First-principles data

Task: estimate the PBEsol result for Hf3RuZn2 [P4/mmm].
Answer: resistivity at 300 K 32.7 μΩ cm

Q: What does r²SCAN give for AgZrZnSn [Pmmm] (on the lattice of MgZrZnSn)?
A: The resistivity at 300 K is 18.1 μΩ cm.

Task: estimate the PBEsol result for ordered W0.5Mo0.5 [Fd-3m].
Answer: resistivity at 300 K 5.9 μΩ cm

Task: estimate the r²SCAN result for CuNiSb [F-43m].
Answer: resistivity at 300 K 7.2 μΩ cm

Q: What does r²SCAN give for Nb3Mo3AlSn [R3] (remark: doubtful)?
A: The resistivity at 300 K is 171.3 μΩ cm.

Task: estimate the r²SCAN result for TiPtNi2 [P4/mmm].
Answer: resistivity at 300 K 12.5 μΩ cm

Q: What does PBEsol give for CuSnAsSb [R3m]?
A: The resistivity at 300 K is 38.0 μΩ cm.

Task: estimate the r²SCAN result for Nb2VSi2 [P4/mbm].
Answer: resistivity at 300 K 47.7 μΩ cm

Task: estimate the PBEsol result for Cu4Pt [C2/m] (remark: doubtful: it relaxed to a cell whose proportions differ from the given one's by over 8%).
Answer: resistivity at 300 K 3.0 μΩ cm

Q: What does r²SCAN give for TaRh5 [P-62m]?
A: The resistivity at 300 K is 31.9 μΩ cm.

Q: What does PBEsol give for TiCd2 [P4/nmm]?
A: The resistivity at 300 K is 20.4 μΩ cm.

Task: estimate the PBEsol result for LaOsGe3 [I4mm].
Answer: resistivity at 300 K 29.4 μΩ cm

Q: What does r²SCAN give for Y2Sc6C [Fm-3m] (remark: doubtful)?
A: The resistivity at 300 K is 129.0 μΩ cm.

Q: What does r²SCAN give for Y4SiGeS2 [I-4m2] (remark: doubtful)?
A: The resistivity at 300 K is 34.0 μΩ cm.

Q: What does PBEsol give for LaNi2P2 [I4/mmm] (+2% biaxial strain in the (001) plane)?
A: The resistivity at 300 K is 29.1 μΩ cm.
As measured, unstrained LaNi2P2 (I4/mmm) has a resistivity of 152 μΩ cm (polycrystal, 300 K, four-probe ac).

Task: estimate the PBEsol result for TiAg2In [F-43m] (fixed ZrAg2In cell).
Answer: resistivity at 300 K 46.3 μΩ cm

Q: What does PBEsol give for ordered HfCuSiAs0.5P0.5 [P4mm]?
A: The resistivity at 300 K is 16.2 μΩ cm.

Task: estimate the r²SCAN result for HfIr2Cu [I4/mmm].
Answer: resistivity at 300 K 26.3 μΩ cm

Task: estimate the r²SCAN result for TaNb5N6 [P-62m].
Answer: resistivity at 300 K 22.1 μΩ cm

Q: What does PBEsol give for YNi3Ga2 [Cmmm]?
A: The resistivity at 300 K is 16.9 μΩ cm.

Q: What does PBEsol give for MgAgInAl [Cm] (fixed MgAgInGa cell)?
A: The resistivity at 300 K is 8.5 μΩ cm.

Task: estimate the r²SCAN result for Pt3Cu [P4/mmm].
Answer: resistivity at 300 K 12.3 μΩ cm

Q: What does PBEsol give for Zr3NiAuCuAl3 [P-6] (remark: doubtful)?
A: The resistivity at 300 K is 95.4 μΩ cm.

Task: estimate the r²SCAN result for ZrNbN2 [Pmma].
Answer: resistivity at 300 K 33.7 μΩ cm